Crystal & Space group & Case & observed & Method & Remark & Result \\
\hline
V2SSe3 & P3m1 & on the lattice of Nb2SSe3 & - & HSE06 & - & calculated Eg 0.00 eV \\
Tl2LiInCl6 & P4/mmm, tetragonal & - & - & PW91 & doubtful: it includes the strain energy of another functional's geometry & E_form -1.21 eV per atom \\
Ti3SiO8 & C2/m, monoclinic & - & - & PBE & - & calculated Eg 1.47 eV \\
Ga4InN5 & R-3m, rhombohedral & +1% biaxial strain in (0001), no Poisson relaxation & - & GFN1-xTB (tight binding) & - & strain energy 2.089 meV per atom; mean in-plane stress (negative in compression) 2.786 GPa \\
Sn2PbSi5 & Cmm2, orthorhombic & (001) plane strained biaxially by +1% & - & GFN1-xTB (tight binding) & - & strain energy 1.501 meV per atom; mean in-plane stress (negative in compression) 0.963 GPa \\
GaAl3P3As & Cm, monoclinic & (001) plane strained biaxially by +2% & - & PBEsol & - & V/N 21.5 Å³/atom \\
vanadium(III) oxide chloride & - & 2D form, strained +2.4% along both in-plane axes & - & LDA & - & calculated Eg 0.00 eV \\
LiFeSb & P4/nmm, tetragonal & - & - & SCAN & - & net magnetization 0.91 μB/atom \\
CoPt2Ni & Cmmm, orthorhombic & +2% biaxial strain in (010), no Poisson relaxation & - & PET-OMat-S (machine-learned potential) & - & strain energy 14.23 meV per atom; mean in-plane stress (negative in compression) 8.226 GPa \\
platinum(IV) sulfide & P-3m1, trigonal & -1.6% [1-100] uniaxial strain & PtS2 (P-3m1): highest zone-centre phonon = 343 cm⁻¹ (film, Raman) & LDA & without LO-TO splitting & highest Γ-point phonon frequency 354 cm-1 \\
B2 RuAl & Pm-3m & +1.5% biaxial strain in the (111) plane & - & PBEsol & - & min. optical phonon freq. at Γ (imag. as negative) 298.7 cm-1 \\
Ti2PbC & P63/mmc & +0.75% biaxial strain in the (0001) plane & - & PET-OMAD-S (machine-learned potential) & - & V/N 15.4 Å³/atom \\